Computed values

When IGZO (R3m) (uniaxial [0001] strain of -1.5%, laterally clamped) is calculated with GGA-PBEsol, the computed electronic band gap is 1.23 eV. In experiments on unstrained InGaZnO4 (R-3m), the band gap is 3.27 eV (powder, optical gap).